Computed values

tetragonal zirconium dioxide (ZrO2) [P42/nmc, #137], Pt(Zr), on 1 of 16 sublattice sites | AM05 | calculated maximum gap around the Fermi energy 2.304 eV | calculated highest occupied to lowest unoccupied eigenvalue gap 2.304 eV [observed: undoped ZrO2 (tetragonal, P42/nmc): band gap 5.8 eV]
rhombohedral LiSnBr3 [R3c, #161] | r²SCAN | calculated maximum gap around the Fermi energy 3.399 eV | calculated highest occupied to lowest unoccupied eigenvalue gap 3.399 eV
triclinic Sc12Al4PO23 [P1, #1] | LDA | calculated maximum gap around the Fermi energy 2.051 eV | calculated highest occupied to lowest unoccupied eigenvalue gap 0.321 eV
monoclinic In3GaAl4Sb8 [Pm, #6] | HISS | calculated maximum gap around the Fermi energy 1.202 eV | calculated highest occupied to lowest unoccupied eigenvalue gap 1.202 eV
Ca6Si2O [P21/c], Hf substituting for Ca (site 1 of 3), 1 in 24 | LC-ωPBE (remark: doubtful) | calculated maximum gap around the Fermi energy 4.264 eV | calculated highest occupied to lowest unoccupied eigenvalue gap 4.264 eV
Sc2H2ClBr3 [P3m1], neutral H vacancy (site 2 of 2), 32-atom cell | HSE06+D3 | calculated maximum gap around the Fermi energy 2.183 eV | calculated highest occupied to lowest unoccupied eigenvalue gap 1.094 eV | total magnetic moment per cell 1 Bohr magnetons | maximum site-projected spin moment 0.207 Bohr magnetons
trigonal BeCdSSe [P3m1, #156], neutral S(i), 36-atom host supercell | PBEsol+D3(BJ) | calculated maximum gap around the Fermi energy 1.086 eV | calculated highest occupied to lowest unoccupied eigenvalue gap 1.086 eV
triclinic Cs2Ba3Cu2Sb2S10 [P-1, #2], Br(S) (site 1 of 5), on 1 of 20 sublattice sites | HSE | calculated maximum gap around the Fermi energy 1.080 eV | calculated highest occupied to lowest unoccupied eigenvalue gap 1.080 eV | total magnetic moment per cell 1 Bohr magnetons | maximum site-projected spin moment 0.236 Bohr magnetons
Ruddlesden-Popper Ba2SnO4 [I4/mmm], Pd substituting for Sn, 1 in 5 | M05-2X | calculated maximum gap around the Fermi energy 6.423 eV | calculated highest occupied to lowest unoccupied eigenvalue gap 6.423 eV
Ga6P5Sb [Cm], Cd substituting for Ga (site 1 of 4), 1 in 18 | PBEsol+D3(BJ) | calculated maximum gap around the Fermi energy 0.540 eV | calculated highest occupied to lowest unoccupied eigenvalue gap 0.000 eV
tetragonal RbAgI2 [I-4m2, #119], Te(I), on 1 of 18 sublattice sites | HSE | calculated maximum gap around the Fermi energy 1.683 eV | calculated highest occupied to lowest unoccupied eigenvalue gap 1.215 eV | total magnetic moment per cell 1 Bohr magnetons | maximum site-projected spin moment 0.485 Bohr magnetons
orthorhombic KNa2P [Pmmn, #59], neutral P(i), 32-atom host supercell | PBEsol0 | calculated maximum gap around the Fermi energy 1.303 eV | calculated highest occupied to lowest unoccupied eigenvalue gap 1.303 eV | total magnetic moment per cell 1 Bohr magnetons | maximum site-projected spin moment 0.209 Bohr magnetons
rhombohedral In4Se3S [R3m, #160], neutral In(Se) (site 1 of 3), 32-atom host supercell | r2SCAN+D3(BJ) | calculated maximum gap around the Fermi energy 0.473 eV | calculated highest occupied to lowest unoccupied eigenvalue gap 0.000 eV
B1 zinc(II) oxide, substitutional vanadium impurity at the zinc site, 6.25% V doping | r2SCANh | calculated maximum gap around the Fermi energy 2.177 eV | total magnetic moment per cell 2.997 Bohr magnetons | maximum site-projected spin moment 2.573 Bohr magnetons [observed: undoped ZnO (wurtzite, P63mc): band gap 3.4 eV (300 K)]
monoclinic barium orthogermanate (Ba2GeO4) [P21/m, #11], neutral v(Ba) (6-fold site), 28-atom host supercell | DD-r2SCANH | calculated maximum gap around the Fermi energy 6.674 eV | calculated highest occupied to lowest unoccupied eigenvalue gap 6.674 eV
beta-lutetium pyrosilicate, Ta(Lu), 12.5% Ta doping | HSE | calculated maximum gap around the Fermi energy 4.418 eV | calculated highest occupied to lowest unoccupied eigenvalue gap 1.759 eV | total magnetic moment per cell 2 Bohr magnetons | maximum site-projected spin moment 1.066 Bohr magnetons [observed: undoped Lu2Si2O7 (C2/m): optical gap 7.15 eV (10 K, exciton peak in synchrotron VUV luminescence excitation)]
gamma-InSe [R3m] | DD-r2SCANH | calculated maximum gap around the Fermi energy 1.385 eV | calculated highest occupied to lowest unoccupied eigenvalue gap 1.385 eV [observed: band gap 1.25 eV (γ, single crystal, 298 K, PL peak energy, exfoliated multilayer flake about 20 nm thick, photoluminescence)]
AgInTe2 [I-42d], Br substituting for Te, 1 in 16 | HSE | calculated maximum gap around the Fermi energy 0.790 eV | calculated highest occupied to lowest unoccupied eigenvalue gap 0.000 eV [observed: undoped AgInTe2 (chalcopyrite, I-42d): band gap 0.97 eV (300 K)]
monoclinic Cs2Li3I5 [C2/m, #12], Te(I) (3-fold site), 6.67% Te doping | HSE | calculated maximum gap around the Fermi energy 2.761 eV | calculated highest occupied to lowest unoccupied eigenvalue gap 1.587 eV | total magnetic moment per cell 1 Bohr magnetons | maximum site-projected spin moment 0.524 Bohr magnetons
Hg2SiTe4 [I-4] | DD-r2SCANH | calculated maximum gap around the Fermi energy 1.303 eV | calculated highest occupied to lowest unoccupied eigenvalue gap 1.303 eV
rhombohedral YSc4CuS8 [R3m, #160], Br(S) (next to 1 Cu and 3 Sc), on 1 of 16 sublattice sites | r²SCAN | calculated maximum gap around the Fermi energy 1.214 eV | calculated highest occupied to lowest unoccupied eigenvalue gap 0.000 eV
orthorhombic Cu2FeSiSe4 [Fmm2, #42], Al(Si), on 1 of 4 sublattice sites | r²SCAN | calculated maximum gap around the Fermi energy 0.591 eV | calculated highest occupied to lowest unoccupied eigenvalue gap 0.000 eV
triclinic Cd2Hg2Se3Te [P1, #1], neutral v(Se) (site 3 of 3), 32-atom host supercell | r²SCAN | calculated maximum gap around the Fermi energy 0.915 eV | calculated highest occupied to lowest unoccupied eigenvalue gap 0.915 eV
tetragonal Ag4TiTe4 [I-42m, #121], Bi(Ti), on 1 of 4 sublattice sites | LDA | calculated maximum gap around the Fermi energy 0.907 eV | calculated highest occupied to lowest unoccupied eigenvalue gap 0.000 eV
monoclinic K2CaSnO4 [P2/m, #10], neutral Ca(K) (site 2 of 2), 32-atom host supercell | HSE | calculated maximum gap around the Fermi energy 3.308 eV | calculated highest occupied to lowest unoccupied eigenvalue gap 0.000 eV
orthorhombic BaLaAgS3 [Cmcm, #63] | HSE | calculated maximum gap around the Fermi energy 2.694 eV | calculated highest occupied to lowest unoccupied eigenvalue gap 2.694 eV
tetragonal silver thiogallate | HSE | calculated maximum gap around the Fermi energy 2.305 eV | calculated highest occupied to lowest unoccupied eigenvalue gap 2.305 eV [observed: band gap 2.63 eV (chalcopyrite, direct)]
triclinic Ga3AlAsSb3 [P1, #1] | HSE | calculated maximum gap around the Fermi energy 0.488 eV | calculated highest occupied to lowest unoccupied eigenvalue gap 0.488 eV
monoclinic Na2TlInS4 [P2/m, #10], neutral v(Na) (site 2 of 2), 32-atom host supercell | CAM-B3LYP (remark: doubtful) | calculated maximum gap around the Fermi energy 2.885 eV | calculated highest occupied to lowest unoccupied eigenvalue gap 2.885 eV
CaF2 [Pnma], Rh substituting for Ca, 1 in 8 | GW (G0W0@r2SCAN) | calculated maximum gap around the Fermi energy 5.109 eV | calculated highest occupied to lowest unoccupied eigenvalue gap 5.109 eV [observed: undoped CaF2 (Fm-3m): optical gap 11.11 eV (single crystal, synchrotron normal-incidence reflectance)]
monoclinic scandium tantalate (ScTaO4) [P21/c, #14], S(O) (next to 1 Sc and 2 Ta), on 1 of 24 sublattice sites | HSE | calculated maximum gap around the Fermi energy 3.448 eV | calculated highest occupied to lowest unoccupied eigenvalue gap 3.448 eV
monoclinic Na2AgCl3 [C2/m, #12] | HSE | calculated maximum gap around the Fermi energy 4.002 eV | calculated highest occupied to lowest unoccupied eigenvalue gap 4.002 eV